Q: What does PBEsol give for Mg2GeSiO6 (space group Cc, no. 9) (applied [100]–[010] shear of +4.5%)?
A: The avg. NN distance r_NN is 1.745 angstrom, the shortest bond length from O to its first coordination sphere is 1.607 angstrom and the maximum distance from O to its first-shell neighbors is 1.801 angstrom.

Q: What does PET-OMAD-S (machine-learned potential) give for a sheet of ZrSSe?
A: The lowest ω_opt(Γ) (< 0 if imaginary) is 115.0 cm⁻¹.

Task: estimate the PBE result for SnSi5 (space group P3m1, no. 156) ((0001) plane strained biaxially by +1%, remaining dimensions unchanged).
Answer: calculated E_gap 0.2 eV

Q: What does PBE give for molybdenum (space group Im-3m, no. 229) (remark: doubtful)?
A: The single-crystal elastic constant C12 is 161.0 GPa.
As measured, Mo (Im-3m) has a C12 of 176 GPa (bcc).

Q: What does PET-OMAD-S (machine-learned potential) give for C3Si2 (space group R3m) (+0.5% biaxial strain in the (0001) plane)?
A: The strain energy is 0.865 meV/atom and the mean in-plane stress σ_∥ (positive = tensile) is 2.840 GPa.

Q: What does PBE+D3(BJ) give for copper dichloride (space group P4/mmm, no. 123)?
A: The density of states N(E) averaged over approximately E_F ± 0.2 eV is 0.534 states/eV per atom, the Fermi velocity averaged over the Fermi surface is 4.389 10⁵ m/s and the energy relative to the R-3m phase is 183.5 meV/atom.

Q: What does LAK give for InGaAlSb3 (space group Cm) (started as Cm (form 2))?
A: The calculated E_gap is 1.0 eV.

Task: estimate the PBEsol result for TaPbSe2 (space group P-6m2, no. 187).
Answer: lowest ω_opt(Γ) (< 0 if imaginary) 20.45 cm⁻¹

Q: What does GW (G₀W₀@PBE) give for galena (lead sulphide) (space group Fm-3m, no. 225)?
A: The calculated E_gap is 0.9 eV.
Experiment gives it a band gap of 0.42 eV (NaCl type, 300 K, direct).

Task: estimate the r2SCAN result for CsAlSTe (space group Pmm2, no. 25).
Answer: volume per atom 36 Å³ per atom

Q: What does AM05 give for hcp elemental cadmium?
A: The lowest ω_opt(Γ) (< 0 if imaginary) is 56.94 cm⁻¹.

Task: estimate the PBEsol result for cubic strontium titanium oxide.
Answer: calculated E_gap 1.8 eV
In the lab, it shows a band gap of 3.2 eV (bulk).

Q: What does HSE06 give for a 2D slab of Ga4Se3Te3 (remark: doubtful)?
A: The valence band maximum below the vacuum level is 5.3 eV.

Task: estimate the PBEsol result for Pb2NiWO6 (space group Fm-3m) (-1% uniaxial strain along [001]) (remark: doubtful).
Answer: hole effective mass m_h* harmonically averaged over directions 0.712 mₑ

Task: estimate the HSE06 result for sulvanite copper niobium sulfide (space group P-43m, no. 215) (at the lattice parameters of Cu3VS4).
Answer: calculated lowest direct bandgap 3.119 eV

Q: What does PBEsol give for NaCl-type barium monoselenide (external pressure of 1 GPa)?
A: The effective mass of electrons is 0.39 mₑ.

Q: What does PET-OMat-S (machine-learned potential) give for Pt4Ni2Ge3 (space group Amm2, no. 38) (-0.5% strain applied along the [001] axis)?
A: The volume per atom is 15 Å³ per atom.

Task: estimate the PBEsol result for Al2PAs (space group P3m1, no. 156).
Answer: single-crystal elastic constant C33 153.6 GPa, single-crystal elastic constant C44 37.43 GPa, Voigt-Reuss-Hill Poisson ratio ν_VRH 0.272, estimated Vickers hardness (empirical correlation) 6.432 GPa, isotropic aggregate V_P 6.657 km/s and v_t (polycrystal) 3.725 km/s

Q: What does revPBE+D3 give for CdZn2Te3 (space group C222_1, no. 20)?
A: The volume per atom is 31 Å³ per atom.

Q: What does PBE give for CeAu4Si2 (space group Cmmm, no. 65) (under biaxial strain of +3% in the (100) plane)?
A: The volume per atom is 20 Å³ per atom.

Task: estimate the r2SCAN result for InSc3AlN5 (space group Cm, no. 8).
Answer: hole effective mass m_h* harmonically averaged over directions 0.642 mₑ

Task: estimate the PBE result for Li2ZrWO6 (space group R3, no. 146) (under biaxial strain of -4.5% in the (0001) plane).
Answer: volume per atom 10 Å³ per atom

Task: estimate the r2SCAN result for Pb2AlBiO6 (space group Fm-3m, no. 225) (external pressure of 8 GPa) (remark: doubtful).
Answer: calculated E_gap 0.9 eV

Q: What does PBE give for HfZr4Se10 (space group R-3m, no. 166)?
A: The density is 6.226 g/cm^3, the avg. NN distance r_NN is 2.804 angstrom, the lattice constant a is 4.426 angstrom, the c-axis length is 62.88 angstrom and the mean Se-site bond distance (CN = 4) is 2.862 angstrom.

Q: What does LAK give for CdAg (space group Pm-3m, no. 221) (remark: doubtful)?
A: The Fermi velocity averaged over the Fermi surface is 14.69 10⁵ m/s.

Task: estimate the PBE+D3 result for Al4P2AsSb (space group Pmm2, no. 25) (-1% strain applied along the [010] axis).
Answer: volume per atom 23 Å³ per atom

Task: estimate the HSE06@PBE result for InGa5N6 (space group Cm, no. 8) (under biaxial strain of +2% in the (001) plane).
Answer: calculated E_gap 2.0 eV

Task: estimate the PBEsol result for HfZrSe4 (space group I-4m2, no. 119) (+1.5% strain applied along the [001] axis) (remark: without LO-TO splitting).
Answer: highest Γ-point phonon frequency 207 cm⁻¹

Q: What does PBEsol give for Li2NbBiSe6 (space group R-3, no. 148)?
A: The volume per atom is 22 Å³ per atom.

Task: estimate the PBEsol result for Ca2TeO5 (space group C2/c, no. 15).
Answer: mean Ca-site bond distance (CN = 7) 2.436 angstrom

Q: What does PBEsol give for a 2D slab of BiSb3SeTe5 (remark: doubtful)?
A: The electron affinity (EA) is 4.3 eV.

Q: What does PBE give for CaCd2As2 (space group P-3m1, no. 164) (under biaxial strain of +3% in the (0001) plane)?
A: The volume per atom is 26 Å³ per atom.
In the lab, unstrained CaCd2As2 (P-3m1) shows a volume of 23.99 Å³/atom (diffraction).